Formula & Symmetry & Case & Functional & Result & expt. \\
\hline
MgSiN$_2$ & R3m & biaxial ε$_∥$ = -1.5%, (0001) plane & GGA-PBE & electron effective mass m* 0.28 m0 & - \\
HfSi$_5$N$_8$ & I$\bar{4}$ & -1.6% uniaxial strain parallel to [001] & GFN1-xTB (tight binding) & strain energy 1.181 meV/atom; applied uniaxial stress (σ > 0 for tension) -2.104 GPa & - \\
BiKTe$_2$ & R$\bar{3}$m & biaxial ε$_∥$ = +0.8%, (0001) plane & WC & electron effective mass m* 0.14 m0 & - \\
RuCu2Al & Fm-3m & - & LDA & average volume per atom 12.2 Å3/atom & - \\
Hf$_2$SnBa$_3$O$_9$ & P4/mmm & - & MACE-MPA-0 (machine-learned potential) & G$_{Hill}$ 91.58 GPa; polycrystalline Young's modulus (Hill) 228.1 GPa; second-order elastic constant C$_{11}$ 280.3 GPa; second-order elastic constant C$_{12}$ 83.37 GPa; second-order elastic constant C$_{13}$ 84.37 GPa; second-order elastic constant C$_{33}$ 279.4 GPa & - \\
Mg3SnO & Pm-3m & - & HSE & calculated bandgap energy 0.00 eV & - \\
BiSbTe$_3$ & R3m & - & PBE+D3(BJ) & a-axis lattice constant 4.330 Å; c-axis length 30.04 Å; ρ 7.285 g/cm³; nearest-neighbor distance averaged over all atoms 3.063 Å & - \\
FeNi & Pm$\bar{3}$m & - & GGA-PBEsol & average volume per atom 11.2 Å3/atom & FeNi (P4/mmm): volume = 11.49 Å³/atom (diffraction) \\